Relaxed structures from a DFT study of vanadium (V, which isn't a vacancy) on Bi's site in Bi2Te3 (R-3m)

They can include metastable forms and reference structures, such as a clean host or a free molecule. Learned potentials proposed many of the starting structures, and made any amorphous part.

A periodic cell (Bi37Te57V, charge +1, atomic moments summing to 1.2 μB), relaxed in r2SCAN+rVV10:
95
Lattice="-4.3949 10.1496 -10.4599 -15.3822 3.8061 0 -4.3949 12.687 10.4599" pbc="T T T"
Bi -17.6 12.683 -8.432
Bi -13.209 12.678 -8.435
Bi -8.801 12.673 -8.435
Te -13.166 15.222 -6.753
Te -4.396 7.604 -6.735
Te -15.384 11.415 -6.739
Te -10.992 11.41 -6.737
Te -6.593 11.411 -6.733
Te -17.58 15.223 -6.739
Te -8.782 15.214 -6.737
Te -13.18 17.757 -3.758
Te -10.982 6.359 -3.723
Te -6.582 6.359 -3.719
Te -17.569 10.166 -3.725
Te -13.163 10.155 -3.713
Te -8.775 10.165 -3.71
Te -4.392 10.16 -3.732
Te -10.951 13.949 -3.687
Te -15.366 13.957 -3.715
Te -6.581 13.968 -3.713
Te -17.58 17.775 -3.716
Te -8.791 17.78 -3.735
Bi -13.172 5.084 -2.037
Bi -8.78 5.09 -2.018
Bi -4.378 5.089 -2.023
Bi -15.356 8.882 -2.027
Bi -10.958 8.881 -2.009
Bi -6.577 8.888 -2.028
Bi -17.562 12.69 -2.046
Bi -13.168 12.67 -1.992
Bi -8.777 12.704 -2.021
Bi -19.767 16.506 -2.034
Bi -15.37 16.507 -2.027
Bi -10.957 16.514 -2
Bi -6.578 16.52 -2.015
Bi -17.58 20.332 -2.012
Bi -13.168 20.314 -2.029
Bi -8.775 20.325 -2.034
Te -0.008 0.01 0.003
Te -10.987 3.816 0.003
Te -6.582 3.834 0.009
Te -2.199 3.818 0.001
Te -13.182 7.614 -0.001
Te -8.775 7.619 0.008
Te -15.379 11.416 -0.01
Te -10.959 11.419 0.017
Te -13.184 15.217 0.02
Te -8.789 15.212 0.019
Te -19.792 19.036 -0.001
Te -15.396 19.037 0.007
Te -10.993 19.032 0.01
Te -21.993 22.838 0.004
Te -17.588 22.84 0.005
Te -13.195 22.83 0.004
Te -4.397 7.833 0.136
Te -6.397 11.303 0.142
Te -17.763 15.118 0.117
V -4.427 10.131 1.796
Bi -15.406 6.348 2.033
Bi -11.004 6.335 2.018
Bi -6.579 6.339 2.019
Bi -13.219 10.148 2.025
Bi -17.624 10.17 2.012
Bi -8.784 10.151 2.034
Bi -6.582 13.912 2.043
Bi -15.412 13.978 2.017
Bi -17.605 17.736 2.014
Bi -8.803 17.742 2.043
Bi -13.198 17.768 2.04
Bi -19.807 21.553 2.036
Bi -15.408 21.56 2.039
Bi -11.004 21.56 2.031
Bi -11.004 13.953 2.053
Te -17.864 12.857 3.441
Te -6.328 9.026 3.494
Te -19.768 16.163 3.467
Te -15.404 8.904 3.715
Te -10.982 8.888 3.712
Te -13.23 12.682 3.727
Te -8.791 12.676 3.741
Te -15.396 16.492 3.722
Te -11.002 16.493 3.745
Te -6.587 16.465 3.741
Te -17.606 20.264 3.724
Te -13.194 20.294 3.734
Te -15.397 11.444 6.743
Te -10.995 11.444 6.743
Te -6.599 11.447 6.725
Te -17.587 15.232 6.728
Te -13.19 15.24 6.746
Te -19.78 19.028 6.723
Te -8.798 15.283 6.766
Bi -15.382 13.976 8.438
Bi -6.567 13.978 8.445
Bi -10.993 13.963 8.456

A periodic cell (Bi37Te57V, atomic moments summing to 1.9 μB), relaxed in r2SCAN+rVV10:
95
Lattice="-4.3949 10.1496 -10.4599 -15.3822 3.8061 0 -4.3949 12.687 10.4599" pbc="T T T"
Bi -17.586 12.686 -8.415
Bi -13.192 12.695 -8.417
Bi -8.794 12.691 -8.417
Te -4.4 7.609 -6.7
Te -15.386 11.418 -6.699
Te -10.994 11.418 -6.704
Te -6.598 11.425 -6.7
Te -17.579 15.234 -6.703
Te -8.788 15.236 -6.7
Te -13.159 15.251 -6.709
Te -10.985 6.342 -3.763
Te -13.18 10.148 -3.763
Te -17.578 10.155 -3.757
Te -8.783 10.155 -3.754
Te -4.39 10.155 -3.768
Te -15.369 13.957 -3.755
Te -6.588 13.956 -3.754
Te -17.573 17.76 -3.752
Te -8.802 17.765 -3.764
Te -6.587 6.351 -3.749
Te -10.95 13.941 -3.737
Te -13.197 17.744 -3.734
Bi -13.186 5.071 -2.052
Bi -17.567 12.693 -2.052
Bi -8.791 5.08 -2.036
Bi -4.392 5.091 -2.032
Bi -15.372 8.873 -2.048
Bi -10.982 8.881 -2.038
Bi -6.586 8.895 -2.038
Bi -13.17 12.676 -2.019
Bi -8.774 12.686 -2.031
Bi -19.776 16.496 -2.04
Bi -15.38 16.491 -2.036
Bi -10.974 16.491 -2.014
Bi -6.601 16.504 -2.041
Bi -17.591 20.309 -2.045
Bi -13.185 20.306 -2.038
Bi -8.793 20.3 -2.048
Te -0.005 0.004 0.003
Te -10.989 3.808 0.002
Te -6.592 3.822 0.002
Te -2.199 3.808 -0.005
Te -13.184 7.611 -0.004
Te -8.787 7.616 -0.006
Te -15.375 11.409 -0.015
Te -10.976 11.417 -0.001
Te -13.19 15.22 -0.001
Te -8.793 15.214 0.009
Te -19.784 19.036 -0.006
Te -15.396 19.025 -0.001
Te -10.991 19.027 0.009
Te -21.981 22.836 0.002
Te -17.587 22.841 0.002
Te -13.196 22.836 0.009
Te -4.389 7.813 0.102
Te -6.443 11.333 0.098
Te -17.737 15.129 0.1
V -4.405 10.144 1.82
Bi -15.391 6.356 2.045
Bi -10.984 6.353 2.041
Bi -6.562 6.373 2.03
Bi -13.183 10.149 2.049
Bi -17.604 10.189 2.038
Bi -8.75 10.152 2.042
Bi -15.435 13.948 2.041
Bi -6.588 13.908 2.035
Bi -17.597 17.719 2.026
Bi -8.791 17.745 2.049
Bi -13.198 17.752 2.045
Bi -19.791 21.553 2.046
Bi -15.399 21.555 2.047
Bi -10.996 21.565 2.045
Bi -11.006 13.944 2.053
Te -6.354 9.019 3.503
Te -17.814 12.817 3.517
Te -19.782 16.203 3.493
Te -15.398 8.906 3.757
Te -10.968 8.886 3.76
Te -13.218 12.685 3.763
Te -8.791 12.685 3.766
Te -15.399 16.484 3.759
Te -10.998 16.49 3.765
Te -6.589 16.465 3.76
Te -17.599 20.266 3.754
Te -13.195 20.296 3.763
Te -15.401 11.426 6.692
Te -10.985 11.429 6.704
Te -6.595 11.413 6.693
Te -17.592 15.217 6.688
Te -13.188 15.223 6.703
Te -8.793 15.264 6.732
Te -19.782 19.007 6.69
Bi -15.393 13.961 8.412
Bi -11 13.961 8.437
Bi -6.585 13.959 8.43

A periodic cell (Bi37Te57V, charge -1, atomic moments summing to 2.6 μB), relaxed in r2SCAN+rVV10:
95
Lattice="-4.3949 10.1496 -10.4599 -15.3822 3.8061 0 -4.3949 12.687 10.4599" pbc="T T T"
Bi -17.587 12.69 -8.422
Bi -13.186 12.706 -8.421
Bi -8.796 12.702 -8.429
Te -4.4 7.61 -6.709
Te -15.386 11.427 -6.705
Te -10.99 11.425 -6.711
Te -6.602 11.428 -6.711
Te -17.582 15.236 -6.708
Te -8.788 15.248 -6.706
Te -13.17 15.251 -6.705
Te -10.984 6.346 -3.766
Te -6.583 6.352 -3.751
Te -17.58 10.158 -3.757
Te -13.182 10.155 -3.767
Te -8.779 10.159 -3.755
Te -4.388 10.158 -3.766
Te -15.373 13.963 -3.753
Te -6.587 13.956 -3.753
Te -8.797 17.768 -3.77
Te -10.948 13.942 -3.739
Te -13.199 17.744 -3.738
Te -17.572 17.76 -3.75
Bi -13.187 5.073 -2.056
Bi -15.377 8.875 -2.053
Bi -8.804 20.303 -2.056
Bi -8.784 5.082 -2.042
Bi -4.388 5.113 -2.018
Bi -10.98 8.89 -2.044
Bi -6.575 8.898 -2.03
Bi -17.569 12.7 -2.036
Bi -13.165 12.684 -2.025
Bi -8.759 12.681 -2.019
Bi -19.768 16.495 -2.032
Bi -15.39 16.484 -2.023
Bi -10.979 16.486 -2.022
Bi -6.603 16.504 -2.046
Bi -17.584 20.31 -2.046
Bi -13.195 20.293 -2.042
Te -0.005 0.006 -0.001
Te -10.989 3.809 -0.003
Te -6.595 3.814 -0.012
Te -2.198 3.809 -0.011
Te -13.184 7.613 -0.009
Te -8.789 7.616 -0.013
Te -15.375 11.413 -0.018
Te -10.98 11.419 -0.008
Te -13.181 15.224 -0.006
Te -8.793 15.22 -0.001
Te -19.784 19.039 -0.006
Te -15.389 19.035 -0.007
Te -10.989 19.03 0.005
Te -21.981 22.839 -0.001
Te -17.586 22.841 0
Te -13.192 22.837 0.004
Te -4.393 7.761 0.064
Te -6.471 11.35 0.068
Te -17.697 15.157 0.067
V -4.403 10.145 1.817
Bi -15.392 6.363 2.039
Bi -10.98 6.353 2.041
Bi -6.569 6.409 2.048
Bi -17.6 10.21 2.043
Bi -13.177 10.151 2.045
Bi -15.447 13.939 2.045
Bi -10.998 13.94 2.043
Bi -17.633 17.713 2.046
Bi -13.212 17.748 2.034
Bi -8.793 17.741 2.04
Bi -19.789 21.559 2.044
Bi -15.406 21.553 2.041
Bi -11 21.563 2.036
Bi -8.728 10.138 2.056
Bi -6.562 13.904 2.052
Te -17.798 12.814 3.54
Te -19.782 16.237 3.542
Te -6.381 9.005 3.552
Te -15.393 8.908 3.754
Te -10.969 8.885 3.756
Te -13.209 12.685 3.757
Te -8.783 12.68 3.763
Te -15.406 16.48 3.755
Te -11 16.487 3.754
Te -6.589 16.472 3.759
Te -17.601 20.28 3.758
Te -13.196 20.295 3.756
Te -15.396 11.426 6.69
Te -10.985 11.425 6.699
Te -6.599 11.417 6.693
Te -17.588 15.22 6.685
Te -13.186 15.222 6.699
Te -8.793 15.266 6.729
Te -19.782 19.013 6.688
Bi -15.393 13.96 8.408
Bi -10.99 13.972 8.435
Bi -6.595 13.963 8.426

A periodic cell (Bi19Te30V, charge +1, net moment 1 μB), relaxed in HSE06 with forces of up to 0.16 eV/Å left:
50
Lattice="-10.9873 3.8061 0 -2.1975 6.3435 -10.4599 -2.1975 -8.8809 -10.4599" pbc="T T T"
Te -4.41 -2.526 -20.91
Bi -13.167 0.001 -18.852
Bi -8.736 -0.023 -18.907
Te -10.953 -1.261 -17.162
Te -13.178 2.527 -17.174
Te -6.586 -1.289 -17.143
Te -4.366 -2.488 -14.263
Te -13.184 -2.501 -14.227
Te -8.773 -2.505 -14.226
Te -10.959 1.28 -14.169
Te -6.575 1.313 -14.206
Te -13.178 5.111 -14.191
Te -8.823 5.093 -14.178
Bi -10.994 -3.793 -12.485
Bi -6.569 -3.79 -12.54
Bi -13.196 -0.016 -12.532
Bi -8.808 0.011 -12.532
Bi -4.409 0.006 -12.493
Bi -6.617 3.802 -12.466
Bi -10.976 3.863 -12.496
Bi -13.197 7.629 -12.487
Te -8.779 -5.071 -10.469
Te -10.979 -1.26 -10.47
Te -4.388 -4.897 -10.362
Te -6.426 -1.373 -10.36
Te -8.791 2.548 -10.432
Te -4.409 2.526 -10.44
Te -11.008 6.336 -10.438
Te -6.596 6.35 -10.439
Te -2.374 -1.328 -10.297
V -4.381 -2.523 -8.669
Bi -2.2 -6.339 -8.441
Bi -8.73 -2.522 -8.41
Bi -6.594 1.212 -8.39
Bi -2.226 1.223 -8.359
Bi -11.048 1.272 -8.398
Bi -4.381 5.048 -8.366
Bi -8.785 5.052 -8.373
Te -6.305 -3.683 -7.001
Te -2.473 -3.682 -6.953
Te -4.42 -0.323 -6.883
Te -8.832 -0.045 -6.677
Te -6.596 3.741 -6.667
Te -11.004 3.765 -6.659
Te -2.193 3.773 -6.66
Te -2.207 -1.212 -3.755
Te -8.787 2.566 -3.754
Te -4.393 2.557 -3.786
Bi -2.22 1.281 -2.065
Bi -6.607 1.317 -2.006

A periodic cell (Bi19Te30V, net moment 2 μB), relaxed in HSE06 with forces of up to 0.14 eV/Å left:
50
Lattice="-10.9873 3.8061 0 -2.1975 6.3435 -10.4599 -2.1975 -8.8809 -10.4599" pbc="T T T"
Bi -8.761 0.008 -18.887
Bi -13.187 0.002 -18.85
Te -10.977 -1.267 -17.158
Te -13.197 2.526 -17.184
Te -6.601 -1.295 -17.147
Te -13.179 -2.496 -14.214
Te -8.761 -2.494 -14.22
Te -4.359 -2.488 -14.249
Te -6.575 1.319 -14.202
Te -13.162 5.119 -14.177
Te -8.815 5.096 -14.17
Te -10.96 1.283 -14.143
Bi -10.985 -3.79 -12.491
Bi -6.569 -3.787 -12.529
Bi -13.192 -0.004 -12.496
Bi -8.801 0.023 -12.518
Bi -4.4 0.014 -12.494
Bi -6.605 3.821 -12.465
Bi -10.977 3.863 -12.468
Bi -13.184 7.64 -12.48
Te -2.21 -8.868 -10.45
Te -8.787 -5.071 -10.471
Te -10.982 -1.265 -10.473
Te -4.409 -4.911 -10.371
Te -6.423 -1.376 -10.368
Te -8.786 2.547 -10.432
Te -4.402 2.527 -10.442
Te -10.996 6.341 -10.439
Te -6.595 6.343 -10.444
Te -2.335 -1.319 -10.333
V -4.395 -2.542 -8.68
Bi -2.22 -6.325 -8.439
Bi -8.733 -2.538 -8.416
Bi -6.593 1.202 -8.397
Bi -2.231 1.219 -8.383
Bi -11.049 1.269 -8.409
Bi -8.787 5.055 -8.382
Bi -4.395 5.051 -8.381
Te -6.332 -3.701 -6.985
Te -2.481 -3.684 -6.968
Te -4.412 -0.326 -6.905
Te -8.831 -0.054 -6.685
Te -6.605 3.732 -6.677
Te -11.012 3.758 -6.669
Te -2.217 3.763 -6.671
Te -8.771 2.57 -3.752
Te -4.375 2.564 -3.774
Te -2.184 -1.217 -3.747
Bi -2.204 1.271 -2.059
Bi -6.591 1.303 -2.012

A periodic cell (Bi19Te30V, charge -1, net moment 3 μB), relaxed in HSE06 with forces of up to 0.11 eV/Å left:
50
Lattice="-10.9873 3.8061 0 -2.1975 6.3435 -10.4599 -2.1975 -8.8809 -10.4599" pbc="T T T"
Bi -13.189 -0.001 -18.851
Bi -8.759 0.032 -18.88
Te -10.984 -1.278 -17.161
Te -6.599 -1.283 -17.152
Te -13.193 2.523 -17.181
Te -13.178 -2.496 -14.216
Te -8.76 -2.489 -14.218
Te -4.362 -2.487 -14.238
Te -10.962 1.287 -14.151
Te -6.571 1.319 -14.225
Te -13.16 5.116 -14.179
Te -8.814 5.096 -14.183
Bi -10.986 -3.788 -12.497
Bi -6.561 -3.781 -12.5
Bi -13.181 0.002 -12.481
Bi -8.777 0.025 -12.519
Bi -4.396 0.011 -12.492
Bi -10.988 3.845 -12.459
Bi -6.615 3.824 -12.475
Bi -13.195 7.646 -12.479
Te -8.789 -5.075 -10.474
Te -10.98 -1.261 -10.484
Te -6.598 6.332 -10.457
Te -4.405 -4.947 -10.4
Te -6.469 -1.345 -10.4
Te -2.298 -1.295 -10.377
Te -4.405 2.534 -10.446
Te -8.789 2.554 -10.448
Te -10.991 6.349 -10.447
V -4.393 -2.55 -8.636
Bi -2.204 -6.3 -8.422
Bi -8.719 -2.55 -8.414
Bi -11.058 1.249 -8.41
Bi -6.581 1.19 -8.386
Bi -2.249 1.199 -8.382
Bi -8.796 5.05 -8.394
Bi -4.394 5.058 -8.387
Te -6.396 -3.739 -6.942
Te -2.412 -3.732 -6.917
Te -4.42 -0.258 -6.866
Te -8.827 -0.061 -6.687
Te -11.023 3.75 -6.674
Te -6.606 3.743 -6.679
Te -2.221 3.764 -6.677
Te -2.187 -1.214 -3.75
Te -8.772 2.573 -3.758
Te -4.373 2.569 -3.769
Bi -6.594 1.292 -2.023
Bi -2.206 1.288 -2.049
Te -0.007 0 -0.006

A periodic cell (Bi19Te30V, charge +2), relaxed in HSE06:
50
Lattice="-10.9873 3.8061 0 -2.1975 6.3435 -10.4599 -2.1975 -8.8809 -10.4599" pbc="T T T"
Te -4.409 -2.503 -20.877
Bi -8.742 -0.109 -18.967
Bi -13.168 -0.01 -18.849
Te -10.945 -1.252 -17.16
Te -13.196 2.534 -17.21
Te -6.599 -1.322 -17.148
Te -4.361 -2.464 -14.258
Te -13.183 -2.479 -14.212
Te -8.753 -2.495 -14.226
Te -6.566 1.31 -14.179
Te -13.168 5.117 -14.178
Te -8.799 5.1 -14.186
Te -10.944 1.279 -14.144
Bi -10.974 -3.792 -12.489
Bi -6.574 -3.784 -12.533
Bi -13.228 0.017 -12.542
Bi -8.806 -0.003 -12.51
Bi -4.399 0.02 -12.457
Bi -6.578 3.802 -12.505
Bi -10.952 3.87 -12.512
Bi -13.174 7.605 -12.497
Te -8.773 -5.073 -10.479
Te -10.976 -1.269 -10.448
Te -4.4 2.54 -10.44
Te -8.787 2.558 -10.408
Te -11.008 6.33 -10.429
Te -6.604 6.347 -10.408
Te -4.39 -4.844 -10.325
Te -6.348 -1.421 -10.297
Te -2.47 -1.384 -10.199
Bi -2.239 -6.433 -8.5
V -4.394 -2.58 -8.499
Bi -8.823 -2.467 -8.489
Bi -10.998 1.341 -8.452
Bi -6.624 1.222 -8.425
Bi -2.203 1.242 -8.379
Bi -4.391 5.013 -8.344
Bi -8.787 5.056 -8.343
Te -6.274 -3.642 -7.101
Te -2.531 -3.63 -7.047
Te -4.428 -0.362 -6.948
Te -8.852 -0.026 -6.712
Te -6.607 3.709 -6.658
Te -11.011 3.767 -6.647
Te -2.19 3.764 -6.65
Te -2.192 -1.207 -3.757
Te -4.379 2.563 -3.776
Te -8.777 2.573 -3.748
Bi -2.207 1.301 -2.064
Bi -6.602 1.323 -2.012

A periodic cell (Bi19Te30V, charge +2, net moment 2 μB), relaxed in HSE06:
50
Lattice="-10.9873 3.8061 0 -2.1975 6.3435 -10.4599 -2.1975 -8.8809 -10.4599" pbc="T T T"
Bi -8.711 -0.032 -18.892
Bi -13.147 0.002 -18.836
Te -13.142 2.526 -17.155
Te -10.933 -1.259 -17.141
Te -6.555 -1.28 -17.135
Te -4.384 -2.488 -14.28
Te -13.201 -2.523 -14.242
Te -8.79 -2.522 -14.242
Te -10.967 1.27 -14.213
Te -6.592 1.31 -14.229
Te -13.204 5.106 -14.214
Te -8.833 5.091 -14.182
Bi -13.205 -0.025 -12.584
Bi -8.823 -0.013 -12.559
Bi -11.02 -3.807 -12.478
Bi -6.592 -3.799 -12.542
Bi -4.421 0.014 -12.51
Bi -6.643 3.788 -12.459
Bi -10.996 3.867 -12.494
Bi -13.228 7.629 -12.474
Te -8.778 -5.067 -10.469
Te -10.979 -1.253 -10.477
Te -11.01 6.334 -10.457
Te -2.206 6.346 -10.456
Te -4.415 2.527 -10.435
Te -8.793 2.569 -10.446
Te -6.603 6.354 -10.437
Te -4.378 -4.868 -10.333
Te -6.423 -1.352 -10.349
Te -2.38 -1.329 -10.295
V -4.369 -2.536 -8.686
Bi -2.16 -6.322 -8.432
Bi -8.705 -2.511 -8.41
Bi -6.572 1.218 -8.381
Bi -2.217 1.218 -8.356
Bi -11.031 1.265 -8.397
Bi -8.761 5.039 -8.355
Bi -4.355 5.054 -8.358
Te -6.292 -3.674 -6.987
Te -2.435 -3.694 -6.936
Te -4.413 -0.303 -6.874
Te -8.818 -0.037 -6.661
Te -10.999 3.765 -6.653
Te -2.175 3.778 -6.651
Te -6.575 3.759 -6.649
Te -2.239 -1.205 -3.761
Te -8.811 2.56 -3.753
Te -4.423 2.56 -3.787
Bi -2.255 1.267 -2.067
Bi -6.632 1.318 -1.987

A periodic cell (Bi19Te30V, charge -2), relaxed in HSE06:
50
Lattice="-10.9873 3.8061 0 -2.1975 6.3435 -10.4599 -2.1975 -8.8809 -10.4599" pbc="T T T"
Bi -13.156 0.02 -18.875
Bi -8.723 -0.014 -18.924
Te -10.937 -1.271 -17.191
Te -6.59 -1.307 -17.16
Te -13.172 2.529 -17.175
Te -8.731 -2.491 -14.244
Te -4.33 -2.488 -14.232
Te -13.081 -2.404 -14.246
Te -10.873 1.303 -14.195
Te -6.54 1.305 -14.214
Te -13.127 5.122 -14.194
Te -8.874 5.035 -14.115
Bi -6.56 -3.856 -12.524
Bi -10.97 -3.762 -12.52
Bi -13.134 0.045 -12.493
Bi -8.745 0.002 -12.529
Bi -4.371 0.01 -12.504
Bi -13.186 7.658 -12.493
Bi -11.056 3.775 -12.401
Bi -6.633 3.803 -12.414
Te -8.762 -5.083 -10.481
Te -10.963 -1.259 -10.48
Te -4.387 2.533 -10.452
Te -6.541 6.337 -10.514
Te -4.373 -4.906 -10.416
Te -6.427 -1.371 -10.402
Te -8.782 2.535 -10.44
Te -11.015 6.343 -10.409
Te -2.399 -1.309 -10.235
V -4.439 -2.601 -8.648
Bi -2.185 -6.305 -8.42
Bi -8.701 -2.543 -8.436
Bi -6.554 1.129 -8.389
Bi -11.062 1.292 -8.409
Bi -4.366 5.024 -8.382
Bi -8.734 5.061 -8.417
Bi -2.217 1.258 -8.334
Te -6.337 -3.754 -7.016
Te -2.478 -3.711 -6.957
Te -4.466 -0.48 -6.944
Te -8.819 -0.059 -6.701
Te -6.584 3.725 -6.681
Te -10.998 3.786 -6.68
Te -2.205 3.765 -6.65
Te -2.186 -1.196 -3.754
Te -4.367 2.531 -3.776
Te -8.76 2.58 -3.766
Bi -2.196 1.29 -2.065
Bi -6.659 1.23 -1.973
Te -10.973 3.81 -0.02

A periodic cell (Bi19Te30V, charge -2, net moment 2 μB), relaxed in HSE06:
50
Lattice="-10.9873 3.8061 0 -2.1975 6.3435 -10.4599 -2.1975 -8.8809 -10.4599" pbc="T T T"
Bi -13.157 0.007 -18.88
Bi -8.725 0.051 -18.898
Te -10.943 -1.253 -17.177
Te -6.587 -1.299 -17.167
Te -13.179 2.518 -17.186
Te -13.17 -2.508 -14.235
Te -8.752 -2.507 -14.226
Te -4.356 -2.515 -14.247
Te -10.925 1.277 -14.175
Te -6.562 1.299 -14.225
Te -13.142 5.102 -14.192
Te -8.804 5.078 -14.167
Bi -10.991 -3.779 -12.507
Bi -6.563 -3.818 -12.515
Bi -13.166 -0.028 -12.519
Bi -8.76 0.014 -12.526
Bi -4.371 -0.004 -12.522
Bi -10.971 3.824 -12.452
Bi -13.198 7.642 -12.49
Bi -6.621 3.785 -12.442
Te -8.784 -5.077 -10.475
Te -10.969 -1.265 -10.487
Te -4.395 2.516 -10.457
Te -6.581 6.314 -10.474
Te -4.362 -4.947 -10.434
Te -6.455 -1.336 -10.405
Te -2.28 -1.299 -10.371
Te -8.783 2.539 -10.443
Te -11.004 6.343 -10.441
V -4.369 -2.545 -8.652
Bi -2.184 -6.308 -8.42
Bi -8.708 -2.545 -8.426
Bi -11.055 1.243 -8.384
Bi -6.565 1.166 -8.384
Bi -2.233 1.193 -8.373
Bi -4.371 5.035 -8.394
Bi -8.761 5.067 -8.394
Te -6.388 -3.74 -6.95
Te -2.386 -3.737 -6.893
Te -4.391 -0.25 -6.838
Te -8.805 -0.066 -6.683
Te -6.595 3.746 -6.688
Te -10.995 3.768 -6.678
Te -2.203 3.769 -6.681
Te -2.205 -1.222 -3.754
Te -4.386 2.541 -3.758
Te -8.761 2.563 -3.753
Bi -2.217 1.245 -2.038
Bi -6.616 1.267 -2.001
Te -10.977 3.798 -0.015

A periodic cell (Bi19Te30V, charge -4), relaxed in HSE06 with forces of up to 0.13 eV/Å left:
50
Lattice="-10.9873 3.8061 0 -2.1975 6.3435 -10.4599 -2.1975 -8.8809 -10.4599" pbc="T T T"
Bi -13.18 0.023 -18.924
Bi -8.728 0.02 -18.941
Te -6.608 -1.303 -17.184
Te -10.948 -1.225 -17.224
Te -13.168 2.513 -17.192
Te -4.346 -2.486 -14.252
Te -13.113 -2.4 -14.257
Te -8.733 -2.451 -14.247
Te -10.829 1.301 -14.174
Te -6.587 1.319 -14.196
Te -13.112 5.133 -14.17
Te -8.896 5.005 -14.122
Bi -10.991 -3.751 -12.528
Bi -6.577 -3.843 -12.519
Bi -13.163 0.025 -12.523
Bi -8.719 -0.021 -12.484
Bi -4.353 -0.012 -12.537
Bi -13.218 7.654 -12.503
Bi -10.992 3.716 -12.395
Bi -6.662 3.763 -12.411
Te -8.787 -5.087 -10.51
Te -13.171 -5.05 -10.509
Te -4.354 -4.907 -10.452
Te -10.988 -1.249 -10.495
Te -4.403 2.532 -10.464
Te -6.579 6.342 -10.525
Te -6.413 -1.369 -10.416
Te -8.797 2.528 -10.395
Te -11.078 6.337 -10.391
Te -2.433 -1.313 -10.263
V -4.376 -2.641 -8.572
Bi -8.701 -2.533 -8.487
Bi -2.163 -6.31 -8.379
Bi -11.078 1.286 -8.366
Bi -4.38 5.027 -8.438
Bi -8.767 5.09 -8.434
Bi -6.558 1.163 -8.299
Bi -2.248 1.235 -8.325
Te -6.353 -3.717 -7.051
Te -2.531 -3.693 -6.949
Te -4.44 -0.614 -6.929
Te -8.825 -0.063 -6.71
Te -6.604 3.749 -6.701
Te -11.007 3.787 -6.682
Te -2.239 3.754 -6.676
Te -2.224 -1.191 -3.757
Te -4.41 2.513 -3.756
Te -8.771 2.62 -3.804
Bi -2.245 1.253 -2.07
Bi -6.73 1.215 -2.01

A periodic cell (Bi19Te30V, charge -3, net moment 3 μB), relaxed in HSE06:
50
Lattice="-10.9873 3.8061 0 -2.1975 6.3435 -10.4599 -2.1975 -8.8809 -10.4599" pbc="T T T"
Bi -13.161 0.009 -18.862
Bi -8.724 0.033 -18.904
Te -6.589 -1.294 -17.161
Te -10.945 -1.236 -17.183
Te -13.17 2.543 -17.193
Te -13.138 -2.467 -14.235
Te -8.766 -2.511 -14.227
Te -4.335 -2.486 -14.25
Te -10.901 1.297 -14.184
Te -6.553 1.301 -14.227
Te -8.825 5.046 -14.152
Te -13.125 5.123 -14.186
Bi -10.986 -3.78 -12.506
Bi -6.577 -3.821 -12.512
Bi -13.169 0.003 -12.514
Bi -8.773 0.008 -12.522
Bi -4.371 -0.006 -12.514
Bi -13.186 7.64 -12.473
Bi -10.989 3.817 -12.44
Bi -6.617 3.77 -12.448
Te -8.783 -5.088 -10.477
Te -4.372 -4.942 -10.456
Te -10.972 -1.256 -10.482
Te -4.377 2.525 -10.454
Te -6.564 6.324 -10.488
Te -6.46 -1.349 -10.434
Te -2.317 -1.302 -10.354
Te -8.775 2.54 -10.444
Te -11.019 6.328 -10.404
V -4.389 -2.564 -8.653
Bi -2.179 -6.285 -8.425
Bi -8.703 -2.549 -8.433
Bi -6.552 1.144 -8.373
Bi -2.228 1.209 -8.351
Bi -11.04 1.272 -8.412
Bi -4.372 5.041 -8.386
Bi -8.74 5.07 -8.405
Te -6.39 -3.751 -6.959
Te -2.391 -3.728 -6.906
Te -4.431 -0.327 -6.847
Te -8.808 -0.047 -6.705
Te -6.589 3.745 -6.691
Te -2.233 3.734 -6.665
Te -10.983 3.77 -6.68
Te -2.183 -1.223 -3.753
Te -4.393 2.511 -3.751
Te -8.754 2.564 -3.75
Bi -2.215 1.25 -2.06
Bi -6.629 1.254 -1.996
Te -10.98 3.806 -0.005

A periodic cell (Bi19Te30V, charge -2, net moment 4 μB), relaxed in HSE06:
50
Lattice="-10.9873 3.8061 0 -2.1975 6.3435 -10.4599 -2.1975 -8.8809 -10.4599" pbc="T T T"
Bi -13.174 0.008 -18.857
Bi -8.751 0.051 -18.895
Te -6.602 -1.286 -17.163
Te -10.967 -1.242 -17.156
Te -13.193 2.535 -17.176
Te -13.186 -2.499 -14.227
Te -8.766 -2.493 -14.219
Te -4.372 -2.499 -14.238
Te -10.946 1.294 -14.174
Te -6.571 1.313 -14.221
Te -13.15 5.111 -14.18
Te -8.816 5.074 -14.174
Bi -10.997 -3.769 -12.506
Bi -6.58 -3.8 -12.5
Bi -13.183 -0.01 -12.504
Bi -8.781 0.041 -12.524
Bi -4.383 0.006 -12.505
Bi -6.628 3.806 -12.45
Bi -13.197 7.651 -12.48
Bi -10.986 3.836 -12.445
Te -8.798 -5.075 -10.476
Te -10.979 -1.261 -10.487
Te -6.598 6.328 -10.463
Te -4.385 -4.939 -10.422
Te -6.466 -1.339 -10.4
Te -2.292 -1.295 -10.373
Te -4.404 2.525 -10.443
Te -8.79 2.554 -10.437
Te -11.004 6.354 -10.436
V -4.393 -2.545 -8.647
Bi -2.195 -6.306 -8.419
Bi -8.719 -2.547 -8.426
Bi -11.055 1.243 -8.392
Bi -6.585 1.189 -8.386
Bi -2.242 1.198 -8.372
Bi -8.784 5.063 -8.37
Bi -4.388 5.053 -8.395
Te -6.395 -3.734 -6.955
Te -2.404 -3.726 -6.915
Te -4.413 -0.257 -6.862
Te -8.821 -0.062 -6.685
Te -6.605 3.749 -6.676
Te -11.008 3.771 -6.671
Te -2.216 3.774 -6.681
Te -8.774 2.561 -3.755
Te -4.391 2.555 -3.762
Te -2.205 -1.215 -3.744
Bi -6.621 1.277 -2.013
Bi -2.224 1.266 -2.03
Te -0.007 0.002 -0.008
